## KNa3Pt4As4S8 (P1)
rev-vdW-DF2 results
mean atomic volume: 22 Å³/atom

## Bi12NiGa11O48 (Cmmm)
HSE06 results
mean atomic volume: 12 Å³/atom

## CrZn4ON4 (I-4)
r²SCAN+rVV10 results
mean atomic volume: 11 Å³/atom

## TiTa3S6 (P6322)
r²SCAN+rVV10 results
mean atomic volume: 18 Å³/atom

## PdBi2O4 (P4/ncc)
r²SCANh results
mean atomic volume: 16 Å³/atom
measured: volume = 15.68 Å³/atom (diffraction)

## AgCu2TaSe4 (P-42m)
r2SCAN results
mean atomic volume: 25 Å³/atom

## NbTi3N5 (Cmcm)
PBEsol results
mean atomic volume: 10 Å³/atom

## Bi2RaO6 (P-31m)
HSE06 results
mean atomic volume: 18 Å³/atom

## K4Cs8SiTe3F10 (I4/mmm)
HSE06 results
mean atomic volume: 29 Å³/atom

## Pt4SrP6 (P21/c)
r2SCAN results
mean atomic volume: 18 Å³/atom

## La3O7 (P21/m)
r2SCAN results
mean atomic volume: 15 Å³/atom

## Ti2Mn2Sr3BaO12 (P63/mmc)
r2SCAN results
mean atomic volume: 12 Å³/atom

## Pt5RhGe2 (Cm)
r2SCAN results
mean atomic volume: 15 Å³/atom

## Cu7BiK40O16Se8 (Fmm2)
HSEsol results
mean atomic volume: 27 Å³/atom

## SnSr5Sb2 (Cmcm)
HSEsol results
mean atomic volume: 36 Å³/atom

## TiO2-II (Pbcn)
r2SCAN results
mean atomic volume: 10 Å³/atom
measured: TiO2 (P42/mnm): volume = 10.39 Å³/atom (diffraction)

## Ti12O25 (Cm)
r2SCAN results
mean atomic volume: 12 Å³/atom

## AlNi16Sm6Si6 (Fm-3m)
r2SCAN results
mean atomic volume: 14 Å³/atom

## Os2BaSi2 (I4/mmm)
r2SCAN results
mean atomic volume: 20 Å³/atom

## Ti4Os5Ge (P4/m)
r2SCAN results
mean atomic volume: 14 Å³/atom

## NaSiO4H3 (P63)
r²SCAN+rVV10 results
mean atomic volume: 10 Å³/atom

## AlGaMgO4 (P4122)
r2SCAN results
mean atomic volume: 10 Å³/atom

## RuSc6NaI12 (R-3)
r²SCAN+rVV10 results
mean atomic volume: 33 Å³/atom

## NdI3O9 (P21/c)
r2SCAN results
mean atomic volume: 16 Å³/atom